| compound | space group | system | method | remark | result | measured |
|---|---|---|---|---|---|---|
| rock-salt HfN | Fm-3m | - | LDA (VWN) | - | mean density of states in a window of roughly ±0.4 eV centred on E_F 0.293 states/eV per atom | - |
| perovskite rubidium copper trifluoride | No. 140 | - | PET-MAD-S 1.6 (machine-learned potential) | - | V/N 14.1 Å3/atom | - |
| ScIn2N3 | P-3m1 | (10-10) surface, 11.3 Å film | LDA | - | calculated E_g 0.00 eV | - |
| Al4CuNi | No. 164 | neutral vacant Cu site (Va_Cu), 24-atom simulation cell, with respect to the elemental phases | LDA | doubtful: it includes the strain energy of another functional's geometry | defect formation energy 1.13 eV | - |
| PtCu2Al | I-4m2 | neutral Cu-on-Pt antisite, 32-atom cell, from the pure elements | r2SCAN+SOC | - | defect formation energy 1.30 eV | - |
| TiZr2S6 | No. 164 | neutral vacant S site (Va_S) (site 2 of 3), 36 atoms per supercell | DD-r2SCANH | doubtful: a hybrid seldom loses a moment, so this one has probably kept a false state from its start | calculated width of the largest electronic gap close to E_F 0.915 eV; calculated HOMO-LUMO gap 0.000 eV; total spin moment m_s of the cell 0.000 Bohr magnetons; largest atomic spin magnetic moment 0.039 Bohr magnetons | - |
| NbTi4ZrN6 | No. 156 | neutral vacant N site (Va_N) (site 4 of 6), 48 atoms per supercell | vdW-DF2 | doubtful: the cells may differ in a second way, such as a distortion that only some of them made, so their differences needn't come from the stated change | mean density of states in a window of roughly ±0.4 eV centred on E_F 0.431 states/eV per atom | - |
| Zn5Hg2S6Se | No. 1 | neutral vacant Hg site (Va_Hg) (next to 4 S), 28-atom simulation cell, with respect to the elemental phases | r2SCAN+SOC | doubtful: it includes the strain energy of another functional's geometry | defect formation energy 2.78 eV | - |
| TaNbMo2C4 | Cm | - | HSE06 | - | mean density of states in a window of roughly ±0.4 eV centred on E_F 0.440 states/eV per atom | - |
| Cu4PdSb | No. 216 | substitutional Li on the Cu site (Li_Cu), 1 out of 16 | r2SCAN | - | unit-cell edge length a 6.912 Å; mean dopant-site bond length (CN = 6) 2.451 Å; relative change in volume per atom -0.083 % | - |
| SnSrF6(001) | No. 225 | 17.5-Å-thick slab | HSE06 | - | E_vac − E_CBM 3.28 eV | - |
| Ni4PtCo5Fe2 | No. 2 | - | EAM (force field) | - | isotropic aggregate V_S 2.447 km/s; θ_D^el 365.2 K | - |
| ordered In0.75Ga0.25P | No. 160 | substitutional Pb on the In site (Pb_In) (site 2 of 6), 1 out of 18 | PBEsol | doubtful | total spin moment m_s of the cell 0.462 Bohr magnetons; largest atomic spin magnetic moment 0.054 Bohr magnetons | - |
| PbSnCs2Se6 | No. 1 | - | r2SCAN | - | V/N 36.8 Å3/atom | - |
| AlInMg | No. 107 | - | PBEsol | - | mean density of states in a window of roughly ±0.4 eV centred on E_F 0.443 states/eV per atom | - |
| SrTa2O6 | Pnma | Hf substituting for Sr, 1 in 4 | B3PW91 | doubtful | total spin moment m_s of the cell 0.500 Bohr magnetons; largest atomic spin magnetic moment 0.224 Bohr magnetons | - |
| SnIn2TeO8 | No. 65 | - | r2SCAN | - | electron effective mass m* 0.22 m_0 | - |
| AuPd2RhSc4(10-10) | No. 166 | 5.3-Å-thick slab | PBEsol | - | surface formation energy 1.50 J/m2 | - |
| α-iron disilicide | - | substitutional Pb on the Si site (Pb_Si), 1 out of 16 | r2SCAN | - | unit-cell edge length a 2.715 Å; unit cell dimension c 5.195 Å; mean dopant-site bond length (CN = 5) 2.581 Å; relative change in volume per atom 4.316 % | - |
| HfSnBr6 | No. 12 | - | rev-vdW-DF2 | - | V/N 33.1 Å3/atom | - |
| europic fluoride (EuF3) | No. 62 | - | r2SCAN | - | V/N 12.8 Å3/atom | volume = 12.74 Å³/atom (diffraction) |
| ZnFeY2C | No. 123 | - | r2SCAN+rVV10 | - | mean density of states in a window of roughly ±0.4 eV centred on E_F 0.436 states/eV per atom | - |
| InZnScMg | No. 216 | - | LDA | doubtful: it includes the strain energy of another functional's geometry | formation energy from the elements -0.29 eV atom⁻¹ | - |
| strontium carbonate (SrCO3) | No. 44 | - | DSH | - | calculated width of the largest electronic gap close to E_F 8.970 eV; calculated HOMO-LUMO gap 8.970 eV | - |